DFT results

According to GFN1-xTB (tight binding), Al4PAs3 (Amm2, No. 38) (remark: without LO-TO splitting) has a highest-frequency Γ mode without LO–TO splitting of 392 1/cm.
According to DFT-PBE, CdHgTe2 (P3m1) (-0.5% uniaxial strain along [11-20]) (remark: without LO-TO splitting) has a highest-frequency Γ mode without LO–TO splitting of 133 1/cm.
According to DFT (LDA), hcp yttrium (uniaxially strained by +1.5% along [11-20], zero transverse strain) (remark: without LO-TO splitting) has a highest-frequency Γ mode without LO–TO splitting of 153 1/cm.
At the DFT (r2SCAN) level, SrAuAs (P63/mmc, No. 194) ((10-10) plane strained biaxially by +3%) (remark: doubtful: the k-mesh, or the interpolation on it, may be too coarse; without LO-TO splitting) shows a highest-frequency Γ mode without LO–TO splitting of 145 1/cm.
At the SevenNet-l3i5 (machine-learned potential) level, HfSnGe2O8 (Cmm2, No. 35) (remark: without LO-TO splitting) shows a highest-frequency Γ mode without LO–TO splitting of 786 1/cm.
At the PET-OMat-S (machine-learned potential) level, CdZnSe2 (R3m, No. 160) (remark: without LO-TO splitting) shows a highest-frequency Γ mode without LO–TO splitting of 198 1/cm.
At the MACE-MPA-0 (machine-learned potential) level, Zn4SbB3O10 (Cm, No. 8) (remark: without LO-TO splitting) shows a highest-frequency Γ mode without LO–TO splitting of 1325 1/cm.
According to GFN1-xTB (tight binding), SiGe (Pmm2, No. 25) ((001) plane strained biaxially by +1.6%) (remark: without LO-TO splitting) has a highest-frequency Γ mode without LO–TO splitting of 389 1/cm. Measurements on Si0.5Ge0.5 (diamond-type random alloy, Fd-3m) find a highest zone-centre phonon of 490 cm⁻¹ (film, 300 K, Raman scattering).
At the DFT-PBEsol level, rock-salt cadmium selenide (+2.4% uniaxial strain parallel to [111]) (remark: without LO-TO splitting) shows a highest-frequency Γ mode without LO–TO splitting of 104 1/cm. In experiments on unstrained CdSe (P63mc), the zone-centre TO phonon is 165 cm⁻¹.
At the PET-OMat-S (machine-learned potential) level, TeO2Se (P4/mmm, No. 123) (remark: without LO-TO splitting) shows a highest-frequency Γ mode without LO–TO splitting of 511 1/cm.
At the PET-OMat-S (machine-learned potential) level, RhNiAl2 (P4/mmm, No. 123) ((001) plane strained biaxially by -1.2%) (remark: without LO-TO splitting) shows a highest-frequency Γ mode without LO–TO splitting of 379 1/cm.
According to DFT-PBEsol, GaAlPAs (P3m1, No. 156) ((0001) in-plane biaxial strain of +1%, no out-of-plane cell relaxation) (remark: without LO-TO splitting) has a highest-frequency Γ mode without LO–TO splitting of 419 1/cm.
According to PET-OMAD-S (machine-learned potential), ZrWN (P4/nmm, No. 129) (remark: without LO-TO splitting) has a highest-frequency Γ mode without LO–TO splitting of 460 1/cm.
At the DFT-PBEsol level, Ga2AlAs2Sb (P3m1, No. 156) (+0.5% uniaxial strain parallel to [11-20]) (remark: without LO-TO splitting) shows a highest-frequency Γ mode without LO–TO splitting of 330 1/cm.
At the CHGNet 0.3.0 (machine-learned potential) level, In3AlPAs3 (P3m1) (remark: without LO-TO splitting) shows a highest-frequency Γ mode without LO–TO splitting of 312 1/cm.
At the DFT-PBE level, HfGeO4 (Cmmm) (remark: without LO-TO splitting) shows a highest-frequency Γ mode without LO–TO splitting of 763 1/cm.
According to MACE-MPA-0 (machine-learned potential), InAlO3 (I4/mcm, No. 140) (remark: without LO-TO splitting) has a highest-frequency Γ mode without LO–TO splitting of 818 1/cm.
According to AM05, InP (P63mc) (on the lattice of InAs) (remark: without LO-TO splitting) has a highest-frequency Γ mode without LO–TO splitting of 281 1/cm. In the lab, unstrained InP (zincblende, F-43m) shows a highest zone-centre phonon of 308.2 cm⁻¹ (4.2 K, quoted from earlier work).
According to DFT (r2SCAN), MgZnO2 (P-3m1, No. 164) (+1.2% uniaxial strain parallel to [11-20]) (remark: without LO-TO splitting) has a highest-frequency Γ mode without LO–TO splitting of 662 1/cm.
At the DFT-PBE level, SnGe3 (P-3m1, No. 164) ((0001) plane strained biaxially by +3%) (remark: without LO-TO splitting) shows a highest-frequency Γ mode without LO–TO splitting of 249 1/cm.
According to vdW-DF-cx, LiSbTe2 (P-3m1, No. 164) (remark: without LO-TO splitting) has a highest-frequency Γ mode without LO–TO splitting of 280 1/cm.
At the PET-OMAD-S (machine-learned potential) level, In5AlN2Sb4 (P3m1) (remark: without LO-TO splitting) shows a highest-frequency Γ mode without LO–TO splitting of 707 1/cm.
According to SevenNet-l3i5 (machine-learned potential), YScTa2O8 (P2, No. 3) (remark: without LO-TO splitting) has a highest-frequency Γ mode without LO–TO splitting of 792 1/cm.
According to PET-OMat-S (machine-learned potential), NiCo2CuAl2 (P-4m2, No. 115) (remark: without LO-TO splitting) has a highest-frequency Γ mode without LO–TO splitting of 398 1/cm.
At the SevenNet-l3i5 (machine-learned potential) level, ScGaO3 (C2/m, No. 12) (remark: without LO-TO splitting) shows a highest-frequency Γ mode without LO–TO splitting of 683 1/cm.
At the DFT-PBE level, Pb4S3Se (R-3m, No. 166) (-2.4% uniaxial strain parallel to [0001]) (remark: without LO-TO splitting) shows a highest-frequency Γ mode without LO–TO splitting of 222 1/cm.
At the DFT-PBEsol level, ScInAlN3 (P3m1) (-0.5% biaxial strain in the (0001) plane) (remark: without LO-TO splitting) shows a highest-frequency Γ mode without LO–TO splitting of 668 1/cm.
At the r2SCAN+rVV10 level, Be3CaO4 (I-42m, No. 121) (remark: without LO-TO splitting) shows a highest-frequency Γ mode without LO–TO splitting of 751 1/cm.
At the DFT-PBEsol level, Li2ClBr (P3m1, No. 156) ((0001) in-plane biaxial strain of +2%, no out-of-plane cell relaxation) (remark: without LO-TO splitting) shows a highest-frequency Γ mode without LO–TO splitting of 347 1/cm.
At the SevenNet-l3i5+D3(BJ) (machine-learned potential) level, LuYSc2O6 (R32, No. 155) (remark: without LO-TO splitting) shows a highest-frequency Γ mode without LO–TO splitting of 687 1/cm.
According to PBE+D3(BJ), hafnium ditelluride (P-3m1, No. 164) (remark: without LO-TO splitting) has a highest-frequency Γ mode without LO–TO splitting of 185 1/cm.
According to PET-OMAD-S+D3(BJ) (machine-learned potential), SnPtS4 (P-3m1, No. 164) (remark: doubtful: it relaxed to a cell whose proportions differ from the given one's by over 8%; without LO-TO splitting) has a highest-frequency Γ mode without LO–TO splitting of 339 1/cm.